Simulation summary

We ran r²SCAN on Re7Co3 (space group P2_1) and found that its volume is 13.4 Å³/atom.
We ran r²SCAN on CrBe7Sn8Sb16 (space group I-4) and found that its volume is 28.7 Å³/atom.
We ran r²SCAN on Cu2CdGeTe2S2 (space group Pmn2_1) and found that its volume is 23.9 Å³/atom.
We ran r²SCAN on YGaTeO6 (space group P-31c) and found that its volume is 12.2 Å³/atom.
We ran r2SCAN+D4 on As2TeS6 (space group C2/m) and found that its volume is 21.4 Å³/atom.
Experimentally, SiB6 (Pm-3m) has a volume of 10.06 Å³/atom (diffraction). When silicon hexaboride (space group R-3m) is calculated with r²SCAN, the volume is 9.2 Å³/atom.
We ran r2SCAN+rVV10 on Ti5B6 (space group Cmmm) (no spin) and found that its volume is 10.0 Å³/atom.
We ran r2SCANh on Pb8Zr7VO24 (space group Pm-3m) and found that its volume is 14.0 Å³/atom.